First-principles data

Crystal, Symmetry, measured, Method, Result
hexagonal Ti4SiN2, P63/mmc, -, DFT-r2SCAN, mean atomic volume 12.3 Å^3/atom
kesterite CZTSe, -, Cu2ZnSnSe4 (I-42m): volume = 22.93 Å³/atom (diffraction), DFT-HSE06, mean atomic volume 23.5 Å^3/atom
hexagonal Nb2SnB, P63/mmc, -, DFT-r2SCAN, shear modulus of elasticity 83 GPa; tensile modulus 211 GPa
rhombohedral Sc16O15(10-14) slab, R-3m, -, DFT-r2SCAN, surface energy γ 1.11 J/m^2